Calculated properties

r2SCAN run on LiMn4N5 (I4/m) finished: largest atomic magnetic moment = 2.95 μ_B, saturation magnetisation μ_0M_s = 0.00 T, absolute value of the spin polarization at EF = 0.0 %, energy of the lowest non-ferromagnetic order relative to the ferromagnetic state = -70 meV per magnetic atom
an optimally tuned hybrid (PBE-based) run on SrH2 (Fm-3m) finished: optimally tuned short-range exact-exchange fraction = 41.5 %, Wannier spread Ω of the orbital used for tuning = 1.70 Å²
r²SCAN+U run on Rb2NiPdF6 (R-3m) finished: density ρ = 4.80 g/cm^3, energy relative to competing phases = 36 meV atom⁻¹
PBEsol+DMFT at 600 K run on CrF2 (P2_1/c), double counting: following, kelvin: 600 finished: magnetic-ion contribution to the states at the poorer edge of the DMFT gap (0 if there is no gap or a wide band sets it) = 92 %
r2SCAN run on KCa2Fe4As4F2 (I4/mmm) finished: density ρ = 4.73 g/cm^3, energy relative to competing phases = 5 meV atom⁻¹, cohesive energy of the solid = 4.21 eV atom⁻¹, D(EF) = 0.41 per eV per atom
r²SCAN+rVV10 run on Co3Ni11Na3O28 (P1) finished: modulus of rigidity = 36 GPa, E-modulus = 95 GPa
r²SCAN+U run on Ac2MnNiO6 (Fm-3m) finished: density ρ = 9.10 g/cm^3, energy relative to competing phases = -47 meV atom⁻¹
PBE run on AuUSi (P6_3/mmc) finished: formation energy per atom = -0.24 eV atom⁻¹
PBE run on Ir4La3Si3 (Cmcm) finished: net magnetization = 0.00 μ_B/atom
r2SCAN run on NaBiO2 (C2/c) finished: density ρ = 7.06 g/cm^3, energy relative to competing phases = -19 meV atom⁻¹, cohesive energy of the solid = 3.74 eV atom⁻¹
r2SCAN run on Pt2Hf6As (P-62m) finished: volume = 19.6 Å³ per atom
r2SCAN run on grumiplucite (HgBi2S4) finished: density ρ = 6.75 g/cm^3, energy relative to competing phases = -15 meV atom⁻¹, cohesive energy of the solid = 2.80 eV atom⁻¹ [measured: density 7.02 g/cm³ (grumiplucite, calculated from X-ray cell)]
r2SCAN run on NbV2 (Fd-3m) finished: formation energy per atom = -0.05 eV atom⁻¹
the RPA on formation and cohesion (on r²SCAN's orbitals) run on cubic SrF2 finished: ΔEf^RPA = -4.19 eV atom⁻¹, cohesive energy in the random-phase approximation = 5.19 eV atom⁻¹ [measured: formation enthalpy -1216.3 kJ/mol (298 K), cohesive energy 5.28 eV per atom (heats of formation)]
r²SCAN+rVV10 run on Be8K5Rb3O12 (R3) finished: volume = 13.4 Å³ per atom
r²SCAN+rVV10 run on TlCuFe2O4 (R-3) finished: calculated minimum direct band gap = 0.90 eV
HSE06 run on solid hydrogen peroxide (H2O2) (P4_12_12) finished: calculated minimum direct band gap = 7.20 eV
r2SCAN run on VNb2C2 (Immm) finished: net magnetization = 0.00 μ_B/atom
r2SCAN run on Sn3Ni2As3 (R-3), spin-unpolarized finished: volume = 20.7 Å³ per atom
r²SCAN+rVV10 run on Cs3P7 (Cm) finished: calculated minimum direct band gap = 2.46 eV
r2SCAN run on FeMnCuSe3 (C222) finished: calculated minimum direct band gap = 0.58 eV
PBE run on NbLaO4 (I4_1/amd) finished: volume = 16.8 Å³ per atom [measured: NbLaO4 (C2/c): volume 13.85 Å³/atom (diffraction)]
r2SCAN run on Tl3BSe3 (P2_1/m), gap: HSE06, wavelength: 589, thickness: 500 finished: calculated EP at the smallest direct gap = 0.18 eV
r2SCAN run on MnReLu (Imma) finished: density ρ = 13.28 g/cm^3, energy relative to competing phases = 45 meV atom⁻¹, cohesive energy of the solid = 5.24 eV atom⁻¹, D(EF) = 0.68 per eV per atom